{"compound": "monoclinic PbCd₂ZnSe₄", "space_group": "Cm", "system": "+1.6% biaxial strain in the (010) plane", "method": "MACE-MPA-0 (machine-learned potential)", "atomic volume [Å³/atom]": 31}
{"compound": "rhombohedral O", "space_group": "R3̄m", "system": "at 1.5 GPa", "method": "CHGNet 0.3.0+D3(BJ) (machine-learned potential)", "atomic volume [Å³/atom]": 16}
{"compound": "hexagonal Ti₃GaN₂", "space_group": "P6₃/mmc", "system": "at 5 GPa", "method": "HISS", "atomic volume [Å³/atom]": 11}
{"compound": "tetragonal Hf₂ZrTiO₈", "space_group": "I4̄2m", "method": "PBEsol", "atomic volume [Å³/atom]": 11}
{"compound": "orthorhombic Zn₅Ir₆Al", "space_group": "Immm", "method": "HSE06", "atomic volume [Å³/atom]": 14}
{"compound": "monoclinic Cd₂SnS₃", "space_group": "C2/m", "system": "Immm order", "method": "PBEsol", "atomic volume [Å³/atom]": 21}
{"compound": "Li5SbO4", "space_group": "C2/m", "method": "MACE-MPA-0 (machine-learned potential)", "atomic volume [Å³/atom]": 11}
{"compound": "monoclinic In₂ScAlO₆", "space_group": "C2/m", "method": "HSE06", "atomic volume [Å³/atom]": 11}
{"compound": "monoclinic Ca₃RuO₆", "space_group": "C2/m", "method": "r2SCAN", "atomic volume [Å³/atom]": 13}
{"compound": "HfRhPb", "space_group": "Pnma", "method": "r²SCAN+rVV10", "atomic volume [Å³/atom]": 20}
{"compound": "hexagonal ZnSe", "space_group": "P6₃mc", "system": "started as P63mc (form 1)", "method": "SevenNet-l3i5 (machine-learned potential)", "atomic volume [Å³/atom]": 24, "experiment": "ZnSe (F-43m): volume = 22.76 Å³/atom (diffraction)"}
{"compound": "triclinic Ni₈PdAuSn₂", "space_group": "P1̄", "method": "SOGGA", "atomic volume [Å³/atom]": 13}